Compound & Space group & System & Theory & Remark & Result & expt. \\
\hline
Al2PAs & R3m & under -1% of biaxial strain in the (0001) plane ({111} on the underlying cubic axes) & DFT (LDA) & - & calculated widest gap in the density of states around E$_{F}$ 1.175 eV; calculated E$_{LUMO}$ − E$_{HOMO}$ 1.175 eV & - \\
OsSe$_{2}$ (osmium diselenide) & Pa$\bar{3}$ & bismuth incorporated on the selenium sublattice (Bi$_{Se}$), 1 in 16 & DFT-r2SCAN & doubtful & DOS within ~0.4 eV of E$_{F}$ 0.248 states/eV per atom & - \\
SiC (silicon carbide) & R3m & (11$\bar{2}$0) surface plane, 7.7 Å film & DFT (LDA) & - & calculated E$_{gap}$ 0.00 eV & bulk SiC (P63mc): band gap = 3.33 eV (optical) \\
TiRh3 & Pm-3m & - & DFT-r2SCAN & - & cell parameter a 3.825 Å & a = 3.821 Å (AuCu3 type) \\
NiPZr$_{2}$(010) surface & P2$_{1}$/m & 3.6 Å film & MACE-MPA-0 (machine-learned potential) & - & surface energy per unit area 1.91 J m⁻² & - \\
GeSi$_{3}$ & Pmc2$_{1}$ & - & DFT-r2SCAN & - & formation energy from the elements 0.02 eV/atom & - \\
alpha-GeSe & Pnma & sheet, 2 layers & HSE06@PBE & - & calculated E$_{g}$^dir 1.616 eV & GeSe (Pnma): smallest direct gap = 1.52 eV (nanostructure, 4 layers, diffuse reflectance) \\
zirconium carbosulfide MAX phase(11$\bar{2}$0) surface & - & 5.1 Å film & revPBE & - & DOS within ~0.2 eV of E$_{F}$ 0.406 states/eV per atom & - \\
tiemannite (mercury selenide) & - & - & DFT-PBE & doubtful & longitudinal sound velocity v$_{l}$ (polycrystalline) 2.821 km s⁻¹; v$_{t}$ (polycrystal) 1.298 km s⁻¹; Debye temperature from elastic constants 138.9 K & Debye temperature = 151 K (zincblende, from elastic constants, low-temperature limit) \\
TlAlF4 & I4/mcm & Zn substituting for Al, 1 in 4 & DFT-PBE & doubtful: the moment doesn't fit the electron count, so bands are partly filled on this k-mesh & calculated widest gap in the density of states around E$_{F}$ 3.871 eV; calculated E$_{LUMO}$ − E$_{HOMO}$ 0.000 eV & - \\
AlGaO$_{3}$ & P1 & neutral missing oxygen atom (v$_{O}$) (site 5 of 6), 30-atom cell, from the pure elements & DFT (LDA) & doubtful: it includes the strain energy of another functional's geometry & energy of formation 5.27 eV & - \\
CdMg$_{2}$O$_{4}$Zn(010) surface & Cm & 8.4 Å film & DFT-PBE & - & mean nearest-neighbour distance 1.975 Å; geometric slab thickness excluding atomic radii 7.095 Å; shortest interatomic distance 1.890 Å & - \\
benitoite-type BaO$_{9}$Si$_{3}$Ti & - & neutral hydrogen at an interstitial site (H$_{i}$), 28-atom cell & DFT-r2SCAN & - & largest host-atom relaxation distance 0.300 Å & - \\
CSi2 & Imma & (100) surface, 7.7 Å film & DFT-PBE & - & DOS within ~0.2 eV of E$_{F}$ 0.291 states/eV per atom & - \\
PdPtSi$_{2}$(010) surface & P2$_{1}$/m & 7.1 Å film & DFT-PBE & - & DOS within ~0.2 eV of E$_{F}$ 0.369 states/eV per atom & - \\
CdCu$_{2}$Sn(11$\bar{2}$0) surface & P$\bar{6}$m2 & 8.4 Å film & DFT-PBE & - & mean nearest-neighbour distance 2.585 Å; geometric slab thickness excluding atomic radii 6.319 Å; shortest interatomic distance 2.487 Å & - \\
CuNaS$_{4}$Y$_{2}$ & Cmcm & arsenic incorporated on the sulfur sublattice (As$_{S}$) (next to 2 Cu), 12.5% As & DFT-PBEsol & doubtful: the k-mesh, or the interpolation on it, may be too coarse & average bond length at the dopant site (2 nearest neighbors) 2.441 Å & - \\
tetragonal dimanganese arsenide(001) surface & P4/nmm & 19.0 Å film & DFT-PBE & - & mean nearest-neighbour distance 2.465 Å; geometric slab thickness excluding atomic radii 16.62 Å; shortest interatomic distance 2.428 Å & - \\
ε-tantalum nitride(10$\bar{1}$0) surface & P$\bar{6}$2m & 16.6 Å film & revPBE & - & DOS within ~0.2 eV of E$_{F}$ 0.243 states/eV per atom & - \\
zinc-blende GaP & F-43m & (110) surface, 7.8 Å film & DFT-PBEsol & - & CBM depth below vacuum 4.18 eV & electron affinity = 3.74 eV ((110) face, photoemission ionisation energy less the band gap) \\
CaCrO4 & I41/amd & - & r2SCAN+rVV10 & - & formation energy from the elements -2.56 eV/atom & formation enthalpy = -1379 kJ/mol (tetragonal) \\
Nb$_{2}$PdS$_{6}$ & C2/m & 2D slab, 1 layer & PET-MAD-S 1.6 (machine-learned potential) & doubtful: it includes the strain energy of another functional's geometry & formation energy from the elements -0.96 eV/atom & - \\
O$_{8}$Ta$_{3}$W(010) surface & Cmmm & 3.5 Å film & DFT-PBE & - & WF 5.15 eV & - \\
rhombohedral indium monoselenide & - & 2D slab, 2 layers & PBE+D3(BJ) & - & CBM depth below vacuum 4.60 eV & InSe (layered, R3m): electron affinity = 4.45 eV (few layers) \\
Al$_{2}$Si$_{2}$Sr(11$\bar{2}$0) surface & P$\bar{3}$m1 & 6.3 Å film & DFT-PBE & doubtful & WF 3.46 eV & - \\
zinc-blende gallium arsenide(110) surface & F$\bar{4}$3m & 12.1 Å film & PBE+D3(BJ) & - & calculated E$_{g}$^dir 0.992 eV & bulk GaAs (zincblende, F-43m): band gap = 1.4 eV \\
SnGe & R-3m & (0001) surface, 14.1 Å film, hydrogen-capped & DFT-PBEsol & - & excess energy per unit surface area vs. the bulk and free H$_{2}$ molecules 0.424 J m⁻² & - \\
3R graphite (carbon) & - & nitrogen at a substitutional site (N$_{C}$), 6.25% N & DFT (LDA) & - & calculated E$_{LUMO}$ − E$_{HOMO}$ 0.000 eV & - \\
Pd2SiGe & Pmc21 & - & PET-MAD-S 1.6 (machine-learned potential) & - & volume 15.5 Å3/atom & - \\
LaNi2SiGe & I4mm & (110) surface, 8.2 Å film & DFT-r2SCAN & - & DOS within ~0.2 eV of E$_{F}$ 0.641 states/eV per atom & - \\
HfSe$_{8}$Zr$_{3}$ & P$\bar{3}$m1 & 2D slab, 2 layers & HSE06@PBE & - & calculated E$_{g}$^dir 1.105 eV & - \\
MgSe$_{2}$Zn(11$\bar{2}$0) surface & P3m1 & 10.4 Å film & PBE0@PBE & - & calculated E$_{g}$^dir 3.963 eV & - \\